Simulation summary

W4S7Se in P3m1, #156 ((0001)-plane biaxial strain: +0.5%) was studied in PBE+D3(BJ), where its lattice parameter a equals 3.185 angstrom, its c equals 24.39 angstrom, its mass density equals 8.053 g/cc, its mean nearest-neighbor separation equals 2.422 angstrom, its shortest W–neighbor distance in the first coordination shell equals 2.406 angstrom and its longest center-to-vertex distance in the W coordination polyhedron equals 2.527 angstrom.

wurtzite aluminium antimonide in P6_3mc, #186 was studied in AM05, where its calculated lowest direct band-gap energy E_dir equals 1.059 eV. In experiments on AlSb (F-43m), the smallest direct gap is 2.22 eV (300 K, optical).

potassium tungsten silver fluoride (K2WAgF6) in Fm-3m, #225 was studied in PET-MAD-S 1.6 (machine-learned potential), where its formation energy from the elements equals -2.2 eV per atom.

Within MACE-MPA-0 (machine-learned potential), CoNiAl2 intermetallic in Pmn2_1, #31 (remark: without LO-TO splitting) is found to have a top zone-centre optical mode of 362 cm^-1.

Within PBEsol, magnesium zinc oxide (MgZnO2) in P4/mmm, #123 is found to have a calculated lowest direct band-gap energy E_dir of 2.541 eV. In experiments on MgZnO2 (alloy, P63mc), the band gap is 4.5 eV (film).

Within GW (G0W0 from PBE), PbFCl-type lanthanum oxide chloride is found to have a calculated lowest direct band-gap energy E_dir of 6.589 eV.

InGaS2 in Pmn21 (on the lattice of InGaSe2) was studied in PBEsol, where its mean nearest-neighbor separation equals 2.420 angstrom and its mean distance between the sulfur site and the 3 closest atoms equals 2.485 angstrom.

niobium molybdenum nitride (NbMoN2) in P-6m2, #187 (at 5 gigapascals) was studied in MACE-MPA-0 (machine-learned potential), where its minimum optical phonon frequency ω_min at the Γ point (imaginary modes negative) equals 179.9 cm^-1.

Within PBE, Cd5Se2Te3 in C2/m, #12 is found to have an atomic volume of 27 Å^3/atom.

Within r2SCAN, K3In3Bi2 intermetallic in P-6m2, #187 (remark: doubtful: the k-mesh, or the interpolation on it, may be too coarse) is found to have an atomic volume of 38 Å^3/atom.

Within rSCAN, NaCeO2 in I41/amd is found to have a calculated band gap of 0.3 eV.

yttrium indium nitride (YInN2) in P4/mmm, #123 was studied in AM05 (remark: doubtful), where its average DOS within approximately ±0.2 eV of the Fermi level equals 0.028 states/eV per atom.